r2SCAN gives Mo5Sc (space group C2/m) (at 3 GPa) (remark: without LO-TO splitting) a top optical phonon of 299 cm⁻¹. LDA predicts that Pt4Hg (space group R-3m) has a theoretical band gap of 0.00 eV. PBEsol gives In2Te (space group Cmcm) a volume of 29.4 Å³ per atom. PBEsol gives AgTiZr (space group P4/nmm) a resistivity at 300 K of 29.2 μΩ cm. r2SCAN predicts that aluminum diboride (AlB2) (space group P6/mmm) (-1.2% uniaxial strain along [11-20]) has a lattice constant c of 3.261 Å, a density of 3.221 g/cm³, a mean distance to the nearest neighbour of 1.932 Å, a shortest distance from B to its first shell of neighbours of 1.715 Å, a longest distance from B to its first shell of neighbours of 1.730 Å and a mean transverse strain of 0.077 %. In experiments on unstrained AlB2 (P6/mmm), a = 3.006, c = 3.254 Å (295 K, powder XRD). In experiments on unstrained AlB2 (hexagonal, P6/mmm), the density is 3.17 g/cm³ (X-ray density). v2-sregTM gives Cu2GeS2Se (space group Imm2) a density of states within about 0.2 eV of the Fermi level of 0.046 states/eV per atom. PET-OMAD-S (machine-learned potential) predicts that HgAg2GeSSe3 (space group Cm) (-0.5% biaxial strain in the (001) plane) has an energy relative to the unstrained cell of 0.162 meV/atom and a mean in-plane stress, positive in tension of -0.216 GPa. optB88-vdW gives Ga2Sb2S3Te3 (space group R-3m) (remark: doubtful: it includes the strain energy of another functional's geometry) an energy of formation of -0.25 eV per atom. LDA gives Cu2CaSe2 (space group P-3m1) a theoretical smallest direct gap of 0.765 eV. MACE-MPA-0 (machine-learned potential) predicts that Cd5S2SeTe2 (space group C2/m) has a bulk modulus of 41 GPa. AM05 gives CsNa2Sb (space group Fm-3m) a theoretical smallest direct gap of 0.731 eV. r2SCAN gives ordered Si0.1Ge0.9 (space group I-4m2) a lowest optical phonon at the zone centre (negative if imaginary) of 66.72 cm⁻¹. HSE06 gives Sn2Se3 (space group R-3m) a theoretical band gap of 0.00 eV. PBEsol gives ZnMgBaSe3 (space group Cmcm) a mean electron mass of 0.37 electron masses. LDA predicts that TiSiC2 (space group Pmc21) has a hole mass (harmonic mean over directions) of 0.550 m_e. SevenNet-l3i5 (machine-learned potential) gives BiInSb2O6 (space group Pc) a volume of 19.2 Å³ per atom. SevenNet-0 (machine-learned potential) gives ScAg5 (space group F-43m) a longitudinal speed of sound in a polycrystal of 3.752 km/s, a transverse speed of sound in a polycrystal of 1.582 km/s and an elastic Debye temperature of 198.5 K. EAM (force field) gives Ag5Ni (space group Cmmm) a volume of 16.3 Å³ per atom. r2SCAN gives tetragonal PbTiO3 (space group P4mm) (remark: doubtful: two programs disagree under PBEsol) a mean linear thermal expansion coefficient at 300 K of 1.280 10⁻⁶/K. In the lab, PbTiO3 (P4mm) shows a linear thermal expansion coefficient of -4.5 10⁻⁶/K (298 to 623 K). PBEsol predicts that GaNaCs2Br6 (space group Fm-3m) (remark: without LO-TO splitting) has a top optical phonon of 185 cm⁻¹. PBEsol predicts that Si4C3Ge (space group Pmm2) (-1% biaxial strain in the (001) plane) has a volume of 12.1 Å³ per atom. LDA gives Ba3Lu2O7 (space group I4/mmm) a density of states within about 0.4 eV of the Fermi level of 0.923 states/eV per atom. LDA gives Cu3Au-type LiAu3 (on the lattice of Au3Cu) a density of states within about 0.2 eV of the Fermi level of 0.322 states/eV per atom and a mean Fermi velocity of 7.332 10⁵ m/s. PBEsol predicts that C15 LaRh2 (space group Fd-3m) has a volume of 18.1 Å³ per atom. In the lab, it shows a volume of 18.49 Å³/atom (diffraction).